{"formula": "BaSrPdGa", "sg": "R3m, #160", "case": "2 GPa", "xc": "HSE", "lowest optical phonon at the zone centre (negative if imaginary) [cm⁻¹]": 55.25}
{"formula": "famatinite Cu3SbS4", "case": "+2.4% (100) biaxial strain, out-of-plane dimension fixed", "xc": "PET-MAD-S 1.6 (machine-learned potential)", "energy relative to the unstrained cell [meV/atom]": 10.79, "mean in-plane stress, positive in tension [GPa]": 3.550}
{"formula": "YNi", "sg": "P21/m, #11", "xc": "HSEsol", "remark": "doubtful: it relaxed to a cell whose proportions differ from the given one's by over 8%", "density of states within about 0.4 eV of the Fermi level [states/eV per atom]": 0.551}
{"formula": "Pb2S3", "sg": "R-3m, #166", "case": "lattice parameters set to Sn2S3 values", "xc": "r²SCAN+rVV10", "density of states within about 0.2 eV of the Fermi level [states/eV per atom]": 0.469}
{"formula": "sulfur(IV) oxide (SO2)", "sg": "P212121, #19", "case": "2 GPa", "xc": "vdW-DF-C09", "volume [Å³/atom]": 13.8, "experiment": "SO2 (Aea2) at ambient pressure: volume 18.45 Å³/atom (143 K, diffraction)"}
{"formula": "NbW3", "sg": "P4/mmm, #123", "xc": "HISS", "bulk modulus [GPa]": 303}
{"formula": "magnesium ditantalate (MgTa2O6)", "sg": "P42/mnm, #136", "xc": "HSE", "remark": "without LO-TO splitting", "top optical phonon [cm-1]": 904}
{"formula": "ordered Hg0.25Mg0.75Se0.25Te0.75", "sg": "P3m1, #156", "xc": "GGA-PBEsol", "remark": "without LO-TO splitting", "top optical phonon [cm-1]": 294}